We ran DFT-HSE06 on ZnAlAsSe in R3m and found that its volume per atom is 23 Å^3/atom.

We ran r2SCANh on Be15CdSi16As16P16 in P1 and found that its volume per atom is 18 Å^3/atom.

When RbScO₂ in R3̄m is calculated with r2SCAN+rVV10, the volume per atom is 14 Å^3/atom. In the lab, RbScO2 (P63/mmc) shows a volume of 14.63 Å³/atom (diffraction).

We ran DFT-r2SCAN on TaV5C6 in C2/m and found that its volume per atom is 9 Å^3/atom.

When ThSc₃As₄ in Cmmm is calculated with r2SCAN+rVV10, the volume per atom is 22 Å^3/atom.

We ran DFT-r2SCAN on Y₆Bi₁₇RhO₃₆ in P1 and found that its volume per atom is 17 Å^3/atom.

We ran DFT-r2SCAN on Ca₃Pd₆Bi₅ in Pmmn and found that its volume per atom is 23 Å^3/atom.

We ran DFT-r2SCAN on hexagonal praseodymium(III) oxide and found that its volume per atom is 16 Å^3/atom. As measured, Pr2O3 (P321) has a volume of 15.40 Å³/atom (diffraction).

We ran DFT-r2SCAN on Rb₂Nb₃Cl₉ in C2/m and found that its volume per atom is 28 Å^3/atom.

When In₁₇Al₆O₃₃(BO₃) in P1 is calculated with DFT-r2SCAN, the volume per atom is 12 Å^3/atom.

We ran DFT-r2SCAN on LiBa3Ir2O9 in P63/mmc and found that its volume per atom is 14 Å^3/atom. Measurements on it find a volume of 13.80 Å³/atom (diffraction).

We ran DFT-r2SCAN on CuAl in Pm3̄m (spin-restricted) and found that its volume per atom is 13 Å^3/atom. In the lab, CuAl (C2/m) shows a volume of 14.03 Å³/atom (diffraction).